Simulation summary

RPBE gives the (110) surface of RuB2 in Pmmn a ΔE_H (RPBE) of -0.45 eV. DFT (r2SCAN) gives Mo₆LaSe₄S₄ in P1, No. 1 a r²SCAN adsorption energy of H of 0.03 eV, a r²SCAN adsorption energy of Cl of -1.69 eV and a difference in adsorption energies (H minus Cl) at the r²SCAN level of 1.71 eV. hybrid DFT (HSE06) predicts that SnCu₂TeS₂ in Imm2, No. 44 has a theoretical minimum vertical gap between the valence and conduction bands of 0.82 eV and a theoretical Eg (with SOC) of 0.81 eV. DFT (r2SCAN) predicts that GaLa₃N in I4/mcm, No. 140 (non-spin-polarized) has an enthalpy of formation of -1.0 eV/atom. DD-r2SCANH predicts that layered lithium trititanate has a bandgap difference (lowest direct − fundamental, DD-r2SCANH) of 0.05 eV. hybrid DFT (HSE06) gives PrSeBr in P2₁/c, No. 14 (remark: 4f levels left out) a theoretical minimum vertical gap between the valence and conduction bands of 3.05 eV and a theoretical Eg (with SOC) of 2.96 eV. hybrid DFT (HSE06) gives ZnSrB₂O₅ in C2, No. 5 a theoretical minimum vertical gap between the valence and conduction bands of 6.00 eV, a theoretical Eg (with SOC) of 5.46 eV, a density of 3.90 g/cc and an energy above the convex hull of competing phases of 24 meV per atom. PBEsol ΔSCF, scaled to measurement gives orthorhombic lanthanum yttriate an estimated lowest 4f→5d absorption energy of Ce³⁺ of 3.81 eV. DFT (r2SCAN) predicts that HfTe in P4/nmm has a K0 of 44 GPa. DFT (r2SCAN) predicts that the (201) surface of ZrSc₃N₄ in Cmmm, No. 65 has a work function φ of 2.3 eV. a search for surface states (r2SCAN+rVV10) gives Sn₂Hg₃Ag₄Se₉ in P1, No. 1 (remark: may differ on a face or cut of like energy; a narrow gap among heavy atoms, without spin-orbit coupling) a theoretical band gap narrowing due to unoccupied surface states of 0.00 eV, a theoretical energy by which filled surface states extend into the bandgap of 0.04 eV and a theoretical portion of the bandgap spanned by surface states of 0.04 eV. the study of adsorption in HSE06+D4 (starting from r2SCAN's structures) predicts that the (212) surface of Hf₇N₈ in P1̄, No. 2 has a HSE06-D4 Ead of H of -0.44 eV, a HSE06-D4 Ead of S of -1.59 eV and a hydrogen adsorption energy minus sulfur adsorption energy using HSE06 with the D4 dispersion correction of 1.15 eV. DFT (r2SCAN) gives the (110) surface of SnCu₅La in Pnma, No. 62 a work function φ of 3.7 eV. DFT (r2SCAN) predicts that Ce₂CaPN₅ in I4/mcm, No. 140 has an enthalpy of formation of -1.4 eV/atom. r2SCAN+rVV10 predicts that Bi₃Te₂S₂ in C2/m, No. 12 has a volume per atom of 32 Å^3/atom. DFT (r2SCAN) gives the (202̄3) surface of Fe₃MnNb₂ in P6₃/mmc, No. 194 a surface energy σ of 2.7 J m-2.